Simulation summary

formula	space group	theory	E_f [eV/atom]	observed
Pd3Tl2Se4	Fmmm	r2SCAN meta-GGA	-0.44	-
NiBe2B	Fm-3m	DFT (PBE)	0.05	-
Au2LaNaSi2	P-3m1	DFT (PBE)	-0.50	-
Be2CaN2	I4/mcm	HSEsol	-1.23	-
MnSiO3	Pbcn	r²SCAN+U	-2.71	MnSiO3 (rhodonite, P-1): formation enthalpy = -1321.6 kJ/mol (298.15 K)
Bi4O5Te	C2/m	r²SCAN+rVV10	-1.14	-
GdSb2O4Br	P21/c	r²SCAN+rVV10	-2.19	-
strontium nickel molybdate	I4/m	DFT (PBE)	-2.21	formation enthalpy = -2418 kJ/mol (powder, 298.15 K, drop solution calorimetry)
AlZr3O3N3	R-3	r2SCAN meta-GGA	-2.56	-
Ti2UN2	P-3m1	r2SCAN meta-GGA	-1.38	-
Al4Mo2Eu	I4/mmm	r2SCAN meta-GGA	-0.30	-
RbKC2	Pnma	r2SCAN meta-GGA	0.15	-
Al5CrO12H6	P21/m	r²SCAN+U	-2.46	-
CuSr2F6	P21	r2SCAN meta-GGA	-3.42	-
Sc2CBr2	P-3m1	r²SCAN+rVV10	-1.53	-
K3Bi5O12	Pm	r2SCAN meta-GGA	-1.26	-
thallium indium disulfide	R-3m	r2SCAN meta-GGA	-0.70	-
ScNa3Cl6	P21/c	r2SCAN meta-GGA	-2.24	-
iron diboride	Pmmn	r2SCAN meta-GGA	-0.11	-
Cs9Ni8O17	C2/m	r2SCAN meta-GGA	-1.29	-
PaScF8	P4/mcc	r²SCAN+rVV10	-4.11	-
Re2Y	R-3m	r2SCAN meta-GGA	-0.22	Re2Y (P63/mmc): formation enthalpy = -32.45 kcal/mol (298 K)
MnInO3	Pnma	r²SCAN+U	-1.92	-
KTi2B3O9	P63/m	r²SCANh	-2.83	-